Q: What does DFT-r2SCAN give for a H_i center in TaNiGe (space group Pnma, #62)?
A: The binding energy Eb of one inserted H atom is -0.31 eV, the ΔV_rel(H_i) is 2.2 Å³ and the change in the cell's net magnetic moment due to a single hydrogen interstitial is 0.00 Bohr magnetons.

Q: What does DFT-r2SCAN give for Na3AlO3 (space group C2/m)?
A: The density is 2.65 g/cm^3, the decomposition energy ΔEd (compound minus competing phases) is 32 meV per atom and the cohesive energy Ec is 4.40 eV per atom.

Q: What does r²SCAN+rVV10 give for PbMgCl6 (space group R3, #146)?
A: The calculated Eg^dir is 2.11 eV.

Q: What does DFT-HSE06 give for Ba2InSbSe5 (space group Cmc21)?
A: The calculated band gap is 1.5 eV.
In the lab, it shows an optical gap of 1.92 eV (at an unstated temperature).

Task: estimate the DFT-r2SCAN result for orthorhombic NaTaO3 (space group Pnma, #62).
Answer: volume per atom 12 A^3/atom
In the lab, it shows a volume of 12.54 Å³/atom (diffraction).

Task: estimate the Quantum ESPRESSO (ultrasoft) result for Ir/Co1/Ni3/Co1/Rh1/Zn1/Ag1 at −2.5% strain.
Answer: surface work function 4.88 eV

Q: What does r²SCAN+rVV10 give for B2 RhIn?
A: The formation energy per atom is -0.5 eV per atom.

Q: What does optB86b-vdW give for Sc2CBr2 (space group R-3m)?
A: The barrier height for layer gliding is 0.92 meV Å⁻².

Task: estimate the DFT-r2SCAN result for the (110) facet of KNiIn4 (space group Cmcm, #63) (NM calculation).
Answer: E_surf 0.6 J/m2

Q: What does DFT-r2SCAN give for Li2CN2 (space group I4/mmm, #139)?
A: The formation energy per atom is -0.8 eV per atom.

Task: estimate the r²SCAN+rVV10 result for HoYCl6 (space group F222, #22).
Answer: volume per atom 30 A^3/atom

Q: What does DFT-r2SCAN give for the (0001) facet of Hf2Se (space group P6_3/mmc, #194)?
A: The electron work function is 4.9 eV.

Task: estimate the DFT code (PBEsol) result for GaN: GaN with 1 C, 1 Si and 2 H added, and 1 Ga removed, in charge state +2, structure a86342.
Answer: E − E_initial -0.04 eV

Task: estimate the DFT code (r²SCAN) result for ZnTe containing 10^18.5 P atoms/cm³, grown at 1000 °C and anion richness 0.3 (0 = anion-poor, 1 = anion-rich).
Answer: log10 p (cm^-3) 18.51, compensating charge density (log10 of the value in cm⁻³) 12.79, log10 dopant solubility [cm^-3] 20.36 and supersaturation (μ − μ_sat) -0.955 eV

Task: estimate the DFT-PBE result for the (001) facet of BaSrIrAg (space group Pmmn, #59).
Answer: electron work function 2.2 eV

Task: estimate the HSE06 defect energies with mass action result for MoTe2 doped to 10^20.35 cm⁻³ with niobium, grown at 800 °C in 10^−4 bar of hydrogen with the anion chemical potential a fraction 0.6 of the way from the anion-poor to the anion-rich limit, and subsequently annealed at 675 °C (remark: in holes, at the solubility limit).
Answer: log₁₀(doping limit/cm⁻³) 21.03

Q: What does DFT-r2SCAN give for Ag3Hg3Sn4O12 (space group P-62m, #189)?
A: The density is 7.61 g/cm^3, the decomposition energy ΔEd (compound minus competing phases) is 131 meV per atom, the cohesive energy Ec is 3.62 eV per atom and the density of states at the Fermi level is 0.22 per eV per atom.

Task: estimate the DFT-r2SCAN result for ilmenite-type KSbO3.
Answer: volume per atom 15 A^3/atom
Experiment gives it a volume of 15.11 Å³/atom (diffraction).

Task: estimate the DFT-r2SCAN result for TbCo2P2 (space group I4/mmm, #139) (remark: 4f moments left out; the magnetic order is undecided).
Answer: net magnetic moment μ 0.0 μB/atom

Q: What does DFT-r2SCAN give for the (110) facet of La2MgGe2 (space group P4/mbm, #127)?
A: The electron work function is 3.1 eV.

Task: estimate the r²SCAN+U, scaled to measurement result for CdSe2O5 (space group C2/c, #15).
Answer: Mn²⁺ emission energy (r2SCAN+U) 1.88 eV

Q: What does VASP (r²SCAN) with the Fermi model give for 20 nm As-doped Si layer (1×10²¹ cm⁻³) on a substrate doped with B (1×10¹⁸ cm⁻³) after annealing at 1250 °C for 0.04 s?
A: The advance of the dopant front during drive-in is 14.4 nm, the R_□ is 246 Ω/sq, the dopant roll-off at the junction is 1.79 nm/decade and the surface concentration of electrically active dopant is 19.3 10¹⁹ cm⁻³.

Task: estimate the r²SCAN+rVV10 result for YPd2Sn (space group Fm-3m, #225).
Answer: density 9.20 g/cm^3, decomposition energy ΔEd (compound minus competing phases) 20 meV per atom, cohesive energy Ec 5.08 eV per atom and density of states at the Fermi level 0.45 per eV per atom

Q: What does DFT-r2SCAN give for RaCuSi (space group P2_13, #198)?
A: The density is 6.92 g/cm^3, the cohesive energy Ec is 3.57 eV per atom and the density of states at the Fermi level is 0.345 per eV per atom.